DFT results

| crystal | space group | case | theory | remark | result | expt. |
|---|---|---|---|---|---|---|
| Sr5Nb4O15 | P-3c1 | (0001)-oriented surface | DFT-r2SCAN | - | ionisation energy 5.5 eV | - |
| NbO2F | Cc | (010)-oriented surface | DFT-r2SCAN | - | ionisation energy 8.2 eV | - |
| CuAl2AsSe2 | I-4m2 | - | DFT-r2SCAN | - | max. principal κL (300 K, BTE, r2SCAN) 10.04 W m⁻¹ K⁻¹ | - |
| Sc3Cu2Ga | P-3m1 | (11-20)-oriented surface | DFT-r2SCAN | - | work function Φ 3.8 eV | - |
| ThCo2B2 | I4/mmm | - | DFT-r2SCAN | - | D_calc 9.80 g/cm3; formation energy with respect to competing phases -58 meV/atom; cohesive energy (E_coh) 6.01 eV per atom; DOS(EF) 0.33 per eV per atom | - |
| ilmenite AgSbO3 | R-3 | - | DFT-r2SCAN | - | volume per atom 14 Å³ per atom | AgSbO3 (Fd-3m): volume = 13.44 Å³/atom (298 K, diffraction) |
| NaZn4Sb3 | P63/mmc | (0001)-oriented surface | r2SCAN+rVV10 | - | work function Φ 2.0 eV | - |
| Cu3TaSe3S | R3m | - | DFT-HSE06 | - | calculated direct gap Eg^dir 3.06 eV | - |
| La3Ni2B2N3 | I4/mmm | - | anisotropic Eliashberg theory in r2SCAN | - | anisotropic Eliashberg Tc (r2SCAN, with any spin-orbit correction) 1.8 K | - |
| Na2ZnGeO4 | Pc | - | DFT-HSE06 | - | calculated direct gap Eg^dir 4.62 eV | - |
| Zr3Ag4Zn2 | Cccm | (111)-oriented surface | r2SCAN+rVV10 | - | surface energy σ 1.9 J m⁻² | - |
| Y6MoO12 | R-3 | - | DFT-HSE06 | - | calculated direct gap Eg^dir 3.91 eV; calculated Eg (with SOC) 3.83 eV; D_calc 5.36 g/cm3; formation energy with respect to competing phases 5 meV/atom | - |
| Zr4N | Cmce | - | DFT-r2SCAN | - | r2SCAN resistivity of a square wire of width 8 nm at 300 K, including any spin-orbit correction 76.6 μΩ cm; Drude relaxation time at 300 K (r2SCAN, with any spin-orbit correction) 15.7 fs; r2SCAN Ziman electron-phonon resistivity at 77 K, SOC-corrected where applicable 7.63 μΩ cm; ωp (r2SCAN + SOC correction, if any) 2.44 eV; temperature coefficient of resistivity (TCR) due to electron-phonon scattering at 300 K 0.372 % per K; resistivity anisotropy ρ_max/ρ_min (r2SCAN, with any spin-orbit correction) 1.24 | - |
| MgZnSi2P4 | I-4 | (103)-oriented surface | DFT-r2SCAN | may be polar | surface energy σ 1.0 J m⁻² | - |
| PrScGe | I4/mmm | - | DFT-r2SCAN | - | incompressibility 69 GPa | - |
| LiCuO | I4/mmm | - | Boltzmann equation in r2SCAN | - | Wigner coherence term as a fraction of the total lattice thermal conductivity at 300 K (r2SCAN, Boltzmann transport) 3.90 %; κL,max/κL,min at 300 K (r2SCAN, BTE) 1.24; r2SCAN BTE phonon thermal conductivity κph in the direction of poorest heat conduction at 300 K 6.67 W m⁻¹ K⁻¹; mean relative phonon linewidth at 300 K (BTE, r2SCAN) 2.27 %; average κL at 300 K (BTE, r2SCAN) 7.71 W m⁻¹ K⁻¹ | - |
| Ga2BiAs | P-4m2 | (113)-oriented surface | r2SCAN+rVV10 | - | surface energy σ 0.6 J m⁻² | - |
| V2Mn3Ga | Cmmm | - | DFT-r2SCAN | - | ratio of the two largest principal plasma energies (smaller/larger) 0.98; total solar absorptance of a smooth, flat surface 48 %; luminous transmittance in daylight (10 nm film) 21 %; LSPR quality factor −ε′/ε″ (λ = 633 nm) 0.00; optical reflectance for 633 nm light 50 %; polarization contrast in reflectance at 633 nm 2 points | - |
| Sc5As4S | Immm | - | linear response in r2SCAN | - | λe-ph 0.16 | - |
| Sr2Ta5O9 | P4/mmm | (001) surface | DFT-r2SCAN | - | surface energy σ 1.2 J m⁻² | - |
| MgAu3 | Pm-3m | - | DFT-r2SCAN | - | volume per atom 17 Å³ per atom | MgAu3 (Cmcm): volume = 16.92 Å³/atom (diffraction) |
| CuGa3P2Se2 | P-4m2 | - | r2SCAN+rVV10 | - | D_calc 4.91 g/cm3; formation energy with respect to competing phases 8 meV/atom; cohesive energy (E_coh) 3.74 eV per atom | - |
| MgO | - | - | r2SCAN+rVV10 | - | shear modulus G 138 GPa; E-modulus 326 GPa | shear modulus = 128 GPa, Young's modulus = 310 GPa (at room temperature, on a single crystal) |
| Ac2BiTe | Pmmn | - | r2SCAN, from the Fermi surface | - | average plasma frequency 3.62 eV | - |